Computed values

In experiments on GaPO4 (P3121), the volume is 12.60 Å³/atom (173 K, diffraction). At the DFT-r2SCAN level, GaPO₄ (No. 82) (NSP calculation) shows a V/N of 15 Å3/atom.
According to DFT-r2SCAN, Mg₅Sc (No. 189) has a V/N of 23 Å3/atom.
According to DFT-r2SCAN, Rh₈Bi₈O₂₇ (No. 115) has a V/N of 12 Å3/atom.
At the r²SCAN+rVV10 level, Mg2Al2Po5 (P-3m1) shows a V/N of 33 Å3/atom.
According to DFT-r2SCAN, MoTaTi (No. 107) has a V/N of 17 Å3/atom.
According to DFT-r2SCAN, Cu₃POSe₃ (No. 8) has a V/N of 19 Å3/atom.
According to DFT (LDA), Au₆Cu₅ (No. 71) has a V/N of 14 Å3/atom.
At the HSEsol level, spinel In₂ZnO₄ (No. 227) shows a V/N of 12 Å3/atom.
According to r²SCAN+rVV10, CdHgMg₂S₄ (No. 121) has a V/N of 24 Å3/atom.
According to r²SCAN+rVV10, SnZnAg₂Te₄ (No. 82) has a V/N of 32 Å3/atom.
According to DFT-r2SCAN, Ni₂Nb₃ (No. 139) has a V/N of 15 Å3/atom.
At the r²SCAN+rVV10 level, InCdPS (No. 31) shows a V/N of 25 Å3/atom.